Simulation summary

Compound, Space group, System, experiment, Functional, Remark, Highest phonon wavenumber at q = 0 (without LO–TO splitting) [cm-1]
In2S3, Imm2, -, "In2S3 (beta, I41/amd): highest zone-centre phonon = 368 cm⁻¹ (300 K, Raman)", PBEsol, without LO-TO splitting, 347
K2AgSbO4, I-4, -1% biaxial strain in the (001) plane, -, r2SCAN, without LO-TO splitting, 702
Al3B2As5, I-4m2, -, -, r2SCAN, without LO-TO splitting, 614
tetragonal CsK4CuO2S, P4/mmm, -, -, r2SCAN, without LO-TO splitting, 639
orthorhombic NbVRh2Pt2Zn2, C222, -, -, HSE06, without LO-TO splitting, 265
trigonal NbZr5C6, P-3m1, at the lattice parameters of NbTi5C6, -, PET-OMAD-S (machine-learned potential), without LO-TO splitting, 846
monoclinic HfSe3, P2_1/m, "[100], [010] shear strain component = +0.75%", "unstrained HfSe3 (P21/m): highest zone-centre phonon = 296 cm⁻¹ (Ag diatomic Se-Se stretch, Raman)", r²SCAN+D3(BJ), without LO-TO splitting, 294
tetragonal SrPtGe3, I4mm, +2.4% axial strain in the [001] direction, -, PET-MAD-S 1.6 (machine-learned potential), without LO-TO splitting, 210
rhombohedral TaZrMoP3, R3, -, -, PBEsol, without LO-TO splitting, 400
monoclinic Ag4InGa3Sb4, Pm, -, -, PET-OMat-S (machine-learned potential), without LO-TO splitting, 164
orthorhombic B2NP, Pmc2_1, +1.2% isotropic strain within the (001) plane, -, PBEsol, without LO-TO splitting, 932
hexagonal BaPtZn, P6_3/mmc, -1% axial strain in the [11-20] direction, -, HSE06, without LO-TO splitting, 167